Computed values

Compound & Space group & Method & V/N [Å³ per atom] & experiment \\
\hline
CoGa₂ & P4/mmm, no. 123 & r2SCAN+rVV10 & 14 & - \\
InAlN2 & Pmc21 & DFT (r2SCAN) & 13 & - \\
MnWO4 & P2/c & DFT (r2SCAN) & 11 & volume 11.58 Å³/atom (diffraction) \\
RbYMnWO₆ & P2₁, no. 4 & r2SCAN+U & 14 & - \\
Sc2GeSe & R-3m & r2SCAN+rVV10 & 21 & - \\
Y₃ZnIn₂ & P4/mmm, no. 123 & DFT (PBEsol) & 24 & - \\
SrB₄O₆F₂ & P1̄, no. 2 & DFT (r2SCAN) & 12 & - \\
CuBe₂GaS₄ & I4̄2m, no. 121 & DFT (r2SCAN) & 16 & - \\
L10 FeNi & - & DFT (r2SCAN) & 11 & volume 11.49 Å³/atom (diffraction) \\
AlSbO₃ & R3̄, no. 148 & DFT (r2SCAN) & 15 & - \\
Ca₁₀(PO₄)₆Se & P3̄, no. 147 & DFT (r2SCAN) & 13 & volume 13.04 Å³/atom (diffraction) \\
CsAsTeO₆ & P312, no. 149 & DFT (r2SCAN) & 17 & - \\
KPO3 & Pnma & DFT (r2SCAN) & 16 & volume 17.11 Å³/atom (diffraction) \\
ordered K₀.₂Na₀.₈Cl & C2/m, no. 12 & r2SCAN+rVV10 & 23 & - \\
CaPt₂Si & P6₂22, no. 180 & DFT (r2SCAN) & 19 & - \\
Mn₂CuB₂ & Cmmm, no. 65 & DFT (r2SCAN) & 10 & - \\
NaGe2VO6 & C2/c & r2SCAN+U & 12 & volume 11.60 Å³/atom (diffraction) \\
ordered Mg₃.₇₅Hg₀.₂₅In & P4/mmm, no. 123 & DFT (r2SCAN) & 22 & - \\
wurtzite InN & P63mc & r2SCANh & 15 & volume 15.39 Å³/atom (diffraction) \\
Ti2SnO6 & P21/c & DFT (r2SCAN) & 11 & - \\
Sb & I4̄3m, no. 217 & r2SCAN+rVV10 & 41 & Sb (R-3m): volume 29.99 Å³/atom (78 K, diffraction) \\
LiCaPaF₈ & I4̄, no. 82 & DFT (r2SCAN) & 14 & - \\
MgAl₁₀O₁₆ & P2/m, no. 10 & DFT (r2SCAN) & 9 & - \\
theta-Ni₂Si & - & DFT (r2SCAN) & 11 & volume 10.51 Å³/atom (diffraction) \\